We ran PBEsol+DMFT on MnPt2Ga [P4/mmm] (remark: not the ground state) and found that its maximum long-time d-shell magnetic moment in the paramagnetic phase is 3.852 Bohr magnetons and its largest instantaneous d-shell magnetic moment is 3.959 Bohr magnetons.

When pyrite-type SnO2 [Pa-3] is calculated with MS-PBEl, the volume is 11 Å³/atom. As measured, SnO2 (P42/mnm) has a volume of 11.91 Å³/atom (diffraction).

When Lu3ScSe3O4 [Amm2] is calculated with r2SCAN, the E_f is -3.0 eV/atom.

When Mg2SiO4 [Cmc21] (at 5 GPa) is calculated with r2SCAN, the lattice constant a is 2.743 Å, the b lattice parameter is 9.287 Å, the c lattice constant is 9.296 Å, the ρ is 3.946 g/cm³ and the average nearest-neighbor distance ⟨d_NN⟩ is 1.834 Å. Experiment gives Mg2SiO4 (Pnma) at ambient pressure a density of 3.2 g/cm³ (theoretical density).

When CaCdSi2N4 [I-4] is calculated with r2SCAN, the lowest optical-branch frequency at the BZ center (negative for an imaginary mode) is 136.2 cm^-1, the ε_∞ (isotropic average) is 5.103, the static refractive index n(0) averaged over directions is 2.259 and the linear birefringence (e-ray index minus o-ray index) is -0.054.

When Cu2HfBr6 [R-3] is calculated with SevenNet-0 (machine-learned potential), the elastic stiffness constant C44 is 2.25 GPa, the ν_H is 0.284, the aggregate compressional wave velocity V_P is 1.599 km/s, the aggregate shear-wave velocity V_S is 0.879 km/s and the Debye temperature from elastic wave velocities is 93.35 K.

When BaSrCa2Cu [P4/mmm] is calculated with PET-OMat-S (machine-learned potential), the Voigt–Reuss–Hill shear modulus is 8.16 GPa, the Young's modulus (Voigt–Reuss–Hill average) is 20.80 GPa, the elastic stiffness constant C11 is 26.61 GPa, the elastic stiffness constant C12 is 11.79 GPa, the elastic stiffness constant C13 is 8.77 GPa and the elastic stiffness constant C33 is 26.39 GPa.

We ran HSE06 on Cs3SO4F [P-43m] and found that its lowest optical-branch frequency at the BZ center (negative for an imaginary mode) is 12.88 cm^-1.

We ran HISS on In2Ga2S3Se [Cm] (+3% biaxial strain in the (100) plane) and found that its calculated smallest valence-to-conduction band gap at the same k-point is 1.564 eV.

We ran r2SCAN on Ba2InO3Br [P4/nmm] and found that its volume is 20 Å³/atom.

We ran SCAN+rVV10 on LaAgCdSb2 [P3m1] (+3% shear strain between [11-20] and [1-100]) and found that its calculated E_gap is 0.3 eV.

We ran mBEEF on LaInS3 [Pnma] and found that its E_f is -1.5 eV/atom.

When half-Heusler MgPtSb [F-43m] is calculated with LDA (VWN), the density of states N(E) averaged over approximately E_F ± 0.4 eV is 0.425 states/eV per atom.

When CdSnPAs [I212121] is calculated with PET-OMAD-S (machine-learned potential), the lowest optical-branch frequency at the BZ center (negative for an imaginary mode) is 51.17 cm^-1.

We ran LDA on Sn3Ge5 [P-43m] and found that its E_f is 0.1 eV/atom.

When Cs2SnCl4Br2 [C2/m] is calculated with r2SCAN (remark: without LO-TO splitting), the ω_max(Γ) is 284 cm^-1.